Calculated properties

| Crystal | Space group | System | Method | Remark | Result | lab value |
|---|---|---|---|---|---|---|
| BiSb₃Se₃Te₃ | - | 2D form | DFT (PBE) | doubtful | hole mass (harmonic mean over directions) 0.312 m_e | - |
| AlNi₄Si | #187 | - | SevenNet-l3i5 (machine-learned potential) | - | lowest optical phonon at the zone centre (negative if imaginary) 53.54 cm⁻¹ | - |
| NbP (niobium monophosphide) | #186 | - | PW91 | - | mean Fermi velocity 2.554 10⁵ m/s | - |
| GeSb₂Te₄ (GST-124) | #119 | - | SevenNet-l3i5 (machine-learned potential) | - | volume 32.4 Å³/atom | - |
| Sb4S3SeTe2 | - | sheet, -1.2% uniaxial strain in its plane, at right angles to a shortest lattice vector | PBE+D3(BJ) | doubtful | ionization energy 5.09 eV | - |
| Zr2SSe3 | P-3m1 | - | r2SCAN+D3(BJ) | - | calculated smallest direct gap 1.009 eV | - |
| GaO₃Y | #161 | - | MACE-MPA-0 (machine-learned potential) | - | elastic constant C44 58.06 GPa | - |
| ordered HgS₀.₅Se₀.₅ | #160 | - | DFT (PBEsol) | doubtful | volume 27.2 Å³/atom | - |
| ordered Sn₀.₂₅Si₀.₅Ge₀.₂₅O₂ | #1 | - | r2SCAN meta-GGA | - | static permittivity 5.0 | - |
| HfLa₂O₆Pb | #148 | +1.5% biaxial strain in the (0001) plane | DFT (PBE) | - | lattice constant a 6.299 Å; lattice constant c 14.77 Å; density 7.454 g/cm³; mean distance to the nearest neighbour 2.216 Å; shortest distance from O to its first shell of neighbours 2.111 Å; longest distance from O to its first shell of neighbours 2.111 Å | - |
| YPtSb | F-43m | +1% biaxial strain in the (001) plane | DFT (PBEsol) | - | energy relative to the unstrained cell 2.718 meV/atom; mean in-plane stress, positive in tension 1.856 GPa | - |
| 1T-hafnium(IV) selenide | #164 | - | optB88-vdW | - | volume 25.6 Å³/atom | - |
| Mo₂ReS₈W | #156 | +0.75% biaxial strain in the (0001) plane | PBE+D3(BJ) | - | density of states within about 0.4 eV of the Fermi level 0.261 states/eV per atom; spin polarisation near the Fermi level 15.00 %; largest spin moment on one atom 0.328 μB; energy relative to the unstrained cell 0.664 meV/atom; mean in-plane stress, positive in tension 1.394 GPa | - |
| ordered Ga₀.₅Al₀.₅P | #156 | - | r2SCAN meta-GGA | without LO-TO splitting | top optical phonon 442 cm-1 | - |
| FeSb₂Sc₆ | #189 | - | DFT (PBEsol) | - | volume 21.1 Å³/atom | volume 21.81 Å³/atom (diffraction) |
| ordered Pb₄CdS₂.₅Te₂.₅ | #8 | +1% uniaxial strain along [100] | DFT (PBE) | - | calculated band gap 0.86 eV | - |
| Nb₂Pd₃Se₈ | #55 | - | DFT (PBEsol) | - | lattice constant a 10.76 Å; lattice constant b 15.05 Å; lattice constant c 3.544 Å; density 6.580 g/cm³; mean distance to the nearest neighbour 2.467 Å; shortest distance from Se to its first shell of neighbours 2.422 Å | - |
| seifertite (silicon(IV) oxide) | - | - | DFT (PBEsol) | - | density 4.306 g/cm³; mean distance to the nearest neighbour 1.771 Å; lattice constant a 4.083 Å; lattice constant b 5.044 Å; lattice constant c 4.501 Å; mean distance from the Si site to its 6 nearest neighbours 1.788 Å | density 4.2949 g/cm³ (seifertite), a = 4.099, b = 5.018, c = 4.547 Å (powder, on the paper's own axes) |
| AuCuSn8 | C222 | -0.5% uniaxial strain along [010] | SevenNet-0 (machine-learned potential) | - | volume 25.4 Å³/atom | - |
| In₃Pt₃Sn₂ | #25 | -0.5% biaxial strain in the (100) plane | DFT (PBE) | doubtful: the k-mesh, or the interpolation on it, may be too coarse | lattice constant a 3.042 Å; lattice constant b 8.582 Å; lattice constant c 7.053 Å; density 10.53 g/cm³; mean distance to the nearest neighbour 2.792 Å; shortest distance from In to its first shell of neighbours 2.767 Å | - |
| CdO₃Zn₂ | #44 | +1.5% biaxial strain in the (001) plane | DFT (PBEsol) | - | energy relative to the unstrained cell 1.318 meV/atom; mean in-plane stress, positive in tension 1.058 GPa | - |
| BaGe₂Rh₂ | #139 | - | DFT (PBEsol) | - | density of states within about 0.2 eV of the Fermi level 0.288 states/eV per atom; Drude plasma energy (mean over directions) 3.334 eV; Drude plasma energy (in the basal plane) 2.833 eV; Drude plasma energy (along c) 4.159 eV; resistivity times mean free path, ρλ (mean over directions) 27.26 10⁻¹⁶ Ω m²; resistivity times mean free path, ρλ (in the basal plane) 32.16 10⁻¹⁶ Ω m² | - |
| InSe₄Ta | #65 | - | DFT (PBE) | - | density of states within about 0.2 eV of the Fermi level 0.223 states/eV per atom | - |
| FeMn | Pm-3m | - | DFT (PBEsol) | - | net moment 1.54 μB/atom | - |